tetragonal Pb2ZrSnO6 [#123] was studied in SevenNet-0 (machine-learned potential) (remark: without LO-TO splitting), where its top optical phonon equals 718 cm⁻¹.

cubic TiS2 was studied in PET-OMAD-S (machine-learned potential), where its volume equals 18 Å³ per atom. In experiments on TiS2 (C2/m), the volume is 39.12 Å³/atom (diffraction).

ZrSn3S8 [R-3m] was studied in PBE (remark: doubtful), where its mean electronic relative permittivity equals 8.372 and its long-wavelength refractive index (mean over directions) equals 2.893.

trigonal CdSe [#154] was studied in PET-OMAD-S+D3(BJ) (machine-learned potential) (remark: doubtful), where its bulk modulus equals 80 GPa. When CdSe (wurtzite, P63mc) is measured, the bulk modulus is 53 GPa.